Task: estimate the BEEF-vdW result for Mg3Sc4Rh (space group #123) (remark: doubtful).
Answer: net magnetization 0.00 μB/atom

Q: What does r2SCAN+rVV10 give for MnAg2SnTe4 (space group #121)?
A: The ΔE_f is -0.23 eV per atom.

Q: What does TASK give for phosphorus (space group #166) (under an applied pressure of 2 GPa)?
A: The theoretical minimum direct band gap is 2.861 eV.
Experiment gives P (orthorhombic black phosphorus (A17), Cmce) at ambient pressure a band gap of 0.35 eV.

Q: What does revPBE0 give for Li3RhO4 (space group #65) (+1% isotropic strain within the (010) plane)?
A: The frequency of the highest optical mode at Γ in the computed cell is 714.6 cm^-1, the highest spin magnetic moment among all atomic sites is 0.997 μB, the E_strained − E_unstrained is 0.833 meV/atom and the mean in-plane stress σ_∥ (positive = tensile) is 1.473 GPa.